Computed values

Mn3FeSiO7 [P6_3, hexagonal]
functional: PBE+U
net magnetic moment μ: 1.58 μ_B/atom

BaAlGeH [P3m1, trigonal]
functional: DFT (PBE)
calculated lowest direct band-gap energy E_dir: 1.156 eV

Mg2PCl [P3m1]
functional: DFT (PBE)
cell volume per atom: 22.0 Å^3/atom

Li2SnF6 [P-31m, trigonal], +1% [11-20] uniaxial strain, lateral dimensions fixed
functional: PW91
remark: doubtful
directionally averaged hole effective mass (harmonic mean): 2.622 m_0

SiGe [P6_3/mmc, hexagonal]
functional: DFT (r2SCAN)
cell volume per atom: 17.9 Å^3/atom

WMoN2 [P-3m1, trigonal], uniaxial [0001] strain of -1%
functional: DFT (PBEsol)
DOS within ~0.2 eV of E_F: 0.427 states/eV per atom
average Fermi velocity: 7.470 10⁵ m/s
strain energy per atom: 2.234 meV atom⁻¹
axial stress under uniaxial loading (tensile positive): -6.669 GPa

HfSeTe, sheet, at the lattice parameters of MoSeTe
functional: DFT (PBEsol)
DOS within ~0.2 eV of E_F: 0.402 states/eV per atom

low quartz (SiO2)
functional: PW91
average electron effective mass: 0.65 m_0
experiment: SiO2 (amorphous): electron mass = 0.5 m_e (film, tunnelling effective mass, thermally grown thin oxide, Fowler-Nordheim tunnelling)

ZnO [F-43m], -1.5% biaxial strain in the (110) plane
functional: PBE0@PBE
calculated band gap: 3.17 eV
experiment: unstrained ZnO (zinc blende, F-43m): band gap = 3.27 eV

GeSi3O8 [C2, monoclinic]
functional: HSE06@PBE
calculated lowest direct band-gap energy E_dir: 6.401 eV

Pd2InGe [Pmn2_1, orthorhombic]
functional: DFT (r2SCAN)
DOS within ~0.2 eV of E_F: 0.305 states/eV per atom

AlB2As3 [P3m1, trigonal]
functional: hybrid DFT (HSE06)
calculated lowest direct band-gap energy E_dir: 1.641 eV

Cr3C2N [P-62m, hexagonal], (0001) plane strained biaxially by -0.8%
functional: DFT (PBE)
remark: doubtful
DOS within ~0.2 eV of E_F: 0.406 states/eV per atom
strain energy per atom: 2.767 meV atom⁻¹
mean in-plane stress σ_∥ (positive = tensile): -6.119 GPa

CuCrO2 [C2/m], +0.5% biaxial strain in the (001) plane
functional: DFT (PBEsol)
largest atomic spin magnetic moment: 2.675 Bohr magnetons
strain energy per atom: 0.204 meV atom⁻¹
mean in-plane stress σ_∥ (positive = tensile): 0.951 GPa
experiment: unstrained CuCrO2 (R-3m): ordered moment = 2.8 μB (single crystal, for Cr, 5 K, neutron diffraction)

Al5P4Sb [Imm2, orthorhombic]
functional: PET-MAD-S 1.6 (machine-learned potential)
Debye temperature (elastic): 450.9 K

ZrHfN2 [P4/mmm, tetragonal]
functional: PET-OMat-S (machine-learned potential)
remark: without LO-TO splitting
ω_max(Γ): 487 cm⁻¹